Calculated properties

Compound	Space group	Case	experiment	Theory	Remark	Calculated band gap [eV]
demicheleite-(Br) (BiSBr)	Pnma	+1.2% uniaxial strain along [010]	unstrained BiSBr (SbSI type, Pnma): band gap = 1.88 eV	r2SCAN+rVV10	-	2.2
Hf3ZrTi2N6	P-1	+1.6% biaxial strain in the (001) plane, other dimensions held	-	DFT (r2SCAN)	-	0.0
HfSn2GeO8	No. 35	-	-	HSE06@PBE	-	3.6
cubic CsPbCl3	No. 221	-	-	HSE06@PBE	-	2.9
sodium lithium sulfide (NaLiS2)	No. 156	(0001) biaxial strain, ε_∥ = +1.5%, ε_⊥ = 0	-	PBE+D3(BJ)	-	1.3
KLaSn2O6	P4/mmm	-	-	WC	-	1.3
SnGe3S4	No. 6	-0.5% [100] uniaxial strain	Ge0.75Sn0.25S (Pnma): band gap = 1.4 eV (nanostructure, diffuse reflectance)	DFT (PBEsol)	doubtful: the gap is so narrow that the bands may be crossed or inverted	0.1
pyrite IrTe2	-	-	IrTe2 (C2/m): band gap = 0 eV (a metal, no gap)	DFT (PBE)	-	0.0
copper indium aluminum oxide (Cu2InAlO4)	No. 164	-	-	PBE+U	-	1.4
tungsten oxide (WO3)	No. 129	-	WO3 (phase not stated): band gap = 2.6 eV (direct)	HSE06@PBE	-	2.2
CoAgAl intermetallic	No. 107	+1.6% [001] uniaxial strain	-	DFT (r2SCAN)	-	0.0
wurtzite AlSb	-	strained +1.5% in shear between [1-100] and [0001]	unstrained AlSb (F-43m): band gap = 1.65 eV (300 K)	GW (G₀W₀@PBE)	-	1.6
SnSiGeO6	No. 1	(010) biaxial strain, ε = +1.6%	-	DFT (PBEsol)	-	2.9
Hf2SnGeO8	No. 71	-	-	DFT (PBEsol)	-	2.0
HgCd5Se2Te4	No. 156	-	-	DFT (PBEsol)	-	0.0
Pb2TiSnO6	P4/mmm	-	-	DFT (PBE)	-	1.8